formula; space group; case; method; remark; calculated band gap [eV]; experiment
InGe2SbS5; -; sheet, +2.4% biaxial strain in its plane; HSE06@PBE; -; 1.18; -
rhombohedral GeS; R3m; ε_[0001] = +2%, uniaxial; PBEsol0; doubtful: the step to a band edge, which was taken from another method's bands, may not hold here; 0.90; unstrained GeS (orthorhombic, Pnma): band gap = 1.8 eV
In2PAs; Pm; +1% biaxial strain in the (001) plane; r2SCAN0; -; 1.64; -
L12 Ni3Fe; Pm-3m; at 7.5 GPa; DFT-LDA; -; 0.00; -
PbCaTi2O6; P4/mmm; -; DFT (PBEsol); -; 1.48; -
TiPtS2Se2; P-3m1; -; LAK; -; 0.00; -
β-quartz SiO2; -; ε_[0001] = +1%, uniaxial; rSCAN; -; 6.16; unstrained SiO2 (quartz, P3121): band gap = 9.0 eV (approximate)
orthorhombic SiC; Iba2; -; rSCAN; -; 0.96; SiC (4H, P63mc): band gap = 3.26 eV (below 5 K)
tetragonal In2AgKS4; I-4; at the lattice parameters of KAgIn2Se4; DFT-LDA; -; 0.63; -
tetragonal ordered Mg0.5Zn0.5Te; P-4m2; +3% biaxial strain parallel to (001); GW (G0W0@PBE); -; 2.31; -
rhombohedral ZnK4P2; R-3m; +1.5% biaxial strain parallel to (0001); B3LYP; -; 2.06; -
monoclinic Cd4P6ICl; C2; -1.6% biaxial strain parallel to (010); PBE0@PBE; -; 2.56; -
orthorhombic Al3P2As; Imm2; ε_[001] = -0.75%, uniaxial; HSE06@PBE; -; 2.14; -
rhombohedral ordered Sn0.125Ge0.125Si0.75; R3m; at a pressure of 2 GPa; hybrid DFT (HSE06); -; 0.79; -
cubic InKCs2I6; Fm-3m; +2.4% biaxial strain in (001), no Poisson relaxation; HSE06@PBE; -; 2.10; -
triclinic HFeO2; P-1; at a pressure of 4 GPa; r2SCANh; -; 2.50; -
monoclinic GaFe2As; P2_1; +2% biaxial strain parallel to (001); DFT (PBE); -; 0.00; -
alpha-GeSe; -; -; DFT-LDA; -; 0.22; band gap = 1.2 eV (optical)
hexagonal ordered Sn0.5Si0.5C; P6_3mc; ε_[11-20] = +0.75%, uniaxial; HSE06@PBE; -; 2.39; -
monoclinic ordered ZnS0.75Te0.25; Cm; -2% biaxial strain parallel to (001); DFT (PBEsol); -; 0.75; -
NaCl-type NaH; -; -; HSE06@PBE; -; 4.86; -
trigonal MgS; P3m1; -1% biaxial strain parallel to (0001); HSE06@PBE; -; 4.40; -
γ′-Co3Ta; -; at a pressure of 1.5 GPa; DFT (PBE); -; 0.00; -
rhombohedral SnAl2BaO6; R32; at a pressure of 7.5 GPa; HSE06@PBE; -; 1.70; -
rhombohedral ReSTe; R3m; -; SCAN; -; 0.00; -
cubic SnSrO3; Pm-3m; at the lattice parameters of SrRuO3; WC; -; 2.46; unstrained SnSrO3 (Pnma): band gap = 4.0 eV (approximate value)
tetragonal HfO2; -; -; B3LYP; -; 6.67; HfO2 (phase not stated): band gap = 5.68 eV (approximate value)
trigonal ScGaCu2O4; P-3m1; at the lattice parameters of Cu2GaAlO4; hybrid DFT (HSE06); -; 3.07; -
monoclinic AlIn2PAs2; Cm; at a pressure of 3 GPa; DFT-LDA; -; 0.89; -
γ''-FeN; -; -1.2% biaxial strain parallel to (001); DFT (r2SCAN); -; 0.00; -
Zr2TiPtSi4; Pm; +2% biaxial strain in the (100) plane, other dimensions held; DFT (PBE); -; 0.00; -
orthorhombic AlCo2IrTi2; Amm2; +1.5% biaxial strain parallel to (100); DFT-LDA; -; 0.00; -